Simulation summary

1. AlSb [P63mc], temperature: 300: r²SCAN+rVV10 lattice thermal conductivity along the most conductive direction at 300 K (BTE, r2SCAN) 46.35 W m⁻¹ K⁻¹, mean κ_lat at 300 K with no phonon–isotope scattering (r2SCAN phonon BTE) 43.47 W m⁻¹ K⁻¹, four-phonon (4ph) share of scattering among the phonons responsible for heat transport at 300 K from the Peierls–Boltzmann equation in r2SCAN 20.9 %, κ-weighted median phonon MFP (r2SCAN, BTE, 300 K) 303.7 nm, lattice thermal conductivity along the a axis at 300 K from the Boltzmann transport equation with r2SCAN 46.35 W m⁻¹ K⁻¹, b-axis κl at T = 300 K obtained by solving the BTE with the r²SCAN functional 46.35 W m⁻¹ K⁻¹ [experiment: AlSb (F-43m): thermal conductivity = 57 W/(m K) (300 K, handbook value)]
2. MgS [P42/mnm], temperature: 300: r2SCAN lattice thermal conductivity along the most conductive direction at 300 K (BTE, r2SCAN) 26.16 W m⁻¹ K⁻¹, mean κ_lat at 300 K with no phonon–isotope scattering (r2SCAN phonon BTE) 21.74 W m⁻¹ K⁻¹, four-phonon (4ph) share of scattering among the phonons responsible for heat transport at 300 K from the Peierls–Boltzmann equation in r2SCAN 12.1 %, κ-weighted median phonon MFP (r2SCAN, BTE, 300 K) 56.0 nm, lattice thermal conductivity along the a axis at 300 K from the Boltzmann transport equation with r2SCAN 18.39 W m⁻¹ K⁻¹, b-axis κl at T = 300 K obtained by solving the BTE with the r²SCAN functional 18.39 W m⁻¹ K⁻¹
3. Zn2Cu3AsO6 [R-3c], temperature: 300: r2SCAN lattice thermal conductivity along the most conductive direction at 300 K (BTE, r2SCAN) 8.52 W m⁻¹ K⁻¹, mean κ_lat at 300 K with no phonon–isotope scattering (r2SCAN phonon BTE) 8.26 W m⁻¹ K⁻¹, four-phonon (4ph) share of scattering among the phonons responsible for heat transport at 300 K from the Peierls–Boltzmann equation in r2SCAN 13.2 %, κ-weighted median phonon MFP (r2SCAN, BTE, 300 K) 62.6 nm, lattice thermal conductivity along the a axis at 300 K from the Boltzmann transport equation with r2SCAN 8.52 W m⁻¹ K⁻¹, b-axis κl at T = 300 K obtained by solving the BTE with the r²SCAN functional 8.52 W m⁻¹ K⁻¹
4. Li2HgSnTe4 (lithium mercury tin telluride) [I-42m], temperature: 300: r²SCAN+rVV10 lattice thermal conductivity along the most conductive direction at 300 K (BTE, r2SCAN) 1.57 W m⁻¹ K⁻¹, mean κ_lat at 300 K with no phonon–isotope scattering (r2SCAN phonon BTE) 1.37 W m⁻¹ K⁻¹, four-phonon (4ph) share of scattering among the phonons responsible for heat transport at 300 K from the Peierls–Boltzmann equation in r2SCAN 30.8 %, κ-weighted median phonon MFP (r2SCAN, BTE, 300 K) 28.9 nm, lattice thermal conductivity along the a axis at 300 K from the Boltzmann transport equation with r2SCAN 1.57 W m⁻¹ K⁻¹, b-axis κl at T = 300 K obtained by solving the BTE with the r²SCAN functional 1.57 W m⁻¹ K⁻¹